* tetragonal SiGe in I$\bar{4}$m2, uniaxial strain ∥ [110]: +3%: DFT (PBEsol) calculated smallest direct gap 0.275 eV
* trigonal Sn$_3$S$_5$Se in P3m1, uniaxial strain ∥ [0001]: +3%: optB88-vdW m$_e$* 0.40 m_e
* hexagonal TaNbS$_4$ in P$\bar{6}$m2, (0001) in-plane biaxial strain of +1.6%: TPSS density of electronic states g(E) within roughly 0.2 eV on either side of the Fermi level 0.885 states/eV per atom
* CaMn2S3 in P-3m1: DFT (PBEsol) calculated E$_{gap}$ 0.0 eV
* orthorhombic La$_2$NiO$_4$ in Fmmm: vdW-DF-cx mean atomic volume 13 Å^3/atom; vs measured: La2NiO4 (Cmce): volume = 13.47 Å³/atom (diffraction)
* trigonal Ag$_4$ClI$_3$ in P3m1: DFT-LDA directionally averaged hole effective mass (harmonic mean) 0.567 m_e
* cubic Nb in Im$\bar{3}$m: DFT (PBEsol) density of electronic states g(E) within roughly 0.2 eV on either side of the Fermi level 1.544 states/eV per atom, mean carrier speed at the Fermi energy 5.535 10⁵ m/s
* MnAuP in P-62m, on the lattice of MnNiP: DFT (PBE) total magnetic moment per atom 0.5 μB/atom